Computed values

tetragonal calcium sulfide (CaS2) (I4/mcm) was studied in PET-OMat-S (machine-learned potential), where its bulk modulus B0 equals 53 GPa. Within PBEsol, monoclinic Cd2HgSeTe2 (C2) is found to have a theoretical bandgap energy of 0.36 eV. Within SCAN+rVV10, monoclinic Ag2P2O7 (C2/m) (remark: doubtful: the gap is so narrow that the bands may be crossed or inverted) is found to have a theoretical minimum direct band gap of 0.293 eV. Within r2SCAN, delafossite ScCuO2 (R-3m) (-0.8% uniaxial strain along [1-100]) is found to have a lattice parameter c of 17.06 Å, a ρ of 4.610 g/cc, a nearest-neighbor distance averaged over all atoms of 1.894 Å, a shortest O–neighbor distance in the first coordination shell of 1.822 Å, a longest O–neighbour distance in the first coordination sphere of 1.822 Å and a mean ε_trans of 0.176 %. Measurements on unstrained ScCuO2 (3-layer polytype, R-3m) find a = 3.223, c = 17.071 Å (powder X-ray diffraction). tetragonal Ti2IrNiCu2Al2 (P-4m2) was studied in HSE06, where its theoretical bandgap energy equals 0.00 eV. Within HSE06, tetragonal In2BP3 (I-4m2) is found to have a theoretical minimum direct band gap of 1.089 eV. tetragonal titanium niobium nitride (TiNb2N) (P4/nmm) (at the lattice parameters of HfNb2N) was studied in HSE12s, where its theoretical bandgap energy equals 0.00 eV. Within r2SCAN, rhombohedral Al2CO (R-3m) is found to have a mean atomic volume of 9.9 Å3/atom. Within PBEsol, monoclinic niobium tungsten vanadium carbide (Nb2WVC4) (Cm) is found to have a room-temperature resistivity of 68.2 μΩ-cm. rhombohedral scandium aluminum oxide (ScAlO3) (R-3) was studied in r2SCAN (remark: without LO-TO splitting), where its ω_max(Γ) equals 710 1/cm. V4Pd (Fmmm) was studied in HSE03, where its theoretical bandgap energy equals 0.00 eV. orthorhombic ordered Ga0.75Al0.25As0.5Sb0.5 (Pmm2) was studied in LDA, where its lowest optical-branch frequency at the BZ center (negative for an imaginary mode) equals 46.50 1/cm. Sc3CoNi2 (P4/mmm) was studied in LDA, where its density of states N(E) averaged over approximately EF ± 0.4 eV equals 0.685 states/eV per atom and its largest local magnetic moment (spin contribution) equals 0.000 μB. Within PET-OMat-S (machine-learned potential), CsRbK2ZnP2 (R3m) is found to have a mean atomic volume of 38.6 Å3/atom. Within AM05, monoclinic ordered CsSnBr1.25Cl1.75 (Pm) is found to have a mean atomic volume of 35.7 Å3/atom. Within HSE06, MgAuZn2Se4 (I-42m) (-1.2% biaxial strain in the (001) plane) is found to have a density of states N(E) averaged over approximately EF ± 0.2 eV of 0.472 states/eV per atom, a strain energy per atom of 1.038 meV/atom and a ⟨σ∥⟩ (tension positive) of -0.653 GPa. cubic strontium indium oxide (Sr3InO) (Pm-3m) was studied in AM05, where its density of states N(E) averaged over approximately EF ± 0.2 eV equals 0.955 states/eV per atom, its Voigt–Reuss–Hill shear modulus equals 16.35 GPa, its Young's modulus (Voigt–Reuss–Hill average) equals 43.24 GPa, its single-crystal elastic constant C11 equals 47.32 GPa, its single-crystal elastic constant C12 equals 37.18 GPa and its single-crystal elastic constant C44 equals 33.87 GPa. Within PBEsol, orthorhombic Cu2CdSiTe2S2 (Fmm2) is found to have an E_f of -0.29 eV atom⁻¹. Within vdW-DF2, orthorhombic Au2ZnSiS4 (Pmn21) is found to have a mean atomic volume of 23.7 Å3/atom. Within HISS, rhombohedral cadmium nickel silicide (Cd2Ni3Si) (R-3m) is found to have a density of states N(E) averaged over approximately EF ± 0.2 eV of 0.216 states/eV per atom. Within PET-OMAD-S (machine-learned potential), rhombohedral MgGa2 intermetallic (R32) is found to have a mean atomic volume of 18.3 Å3/atom. In experiments on MgGa2 (P63/mmc), the volume is 19.01 Å³/atom (diffraction). orthorhombic nickel silicide (NiSi) (Pmmn) (sheared by +3.38% between the [001] and [010] axes) was studied in PBEsol (remark: without LO-TO splitting), where its ω_max(Γ) equals 418 1/cm. In the lab, NiSi (Pnma) shows a highest zone-centre phonon of 398 cm⁻¹ (film, Raman scattering at room temperature). rhombohedral barium lutetium oxide (Ba3Lu4O9) (R3) (biaxially strained by -2.4% in the (10-10) plane) was studied in r2SCAN, where its theoretical bandgap energy equals 4.01 eV. As measured, unstrained Ba3Lu4O9 (R3) has a band gap of 5.64 eV (powder, diffuse reflectance). hexagonal magnesium titanium aluminum carbide (MgTi4AlC2) (P-6m2) was studied in PBEsol, where its E_f equals -0.64 eV atom⁻¹.